monoclinic Co5Pt2 (1 1 1) [#12] by DFT-r2SCAN => γ_surf 2.08 J/m2
vacancy-ordered double perovskite Cs2HfBr6 by DFT-HSE06 => calculated band gap 4.45 eV
monoclinic SrPbO2 [#11] by the study of doping limits (r2SCAN+rVV10, against HSE06's band edges) => p-type doping limit relative to the valence band maximum 0.84 eV
Sr2P2O7 [P-1] by DFT-HSE06 => cell volume per atom 13.8 A^3/atom; vs experiment: Sr2P2O7 (Pna21): volume 14.42 Å³/atom (diffraction)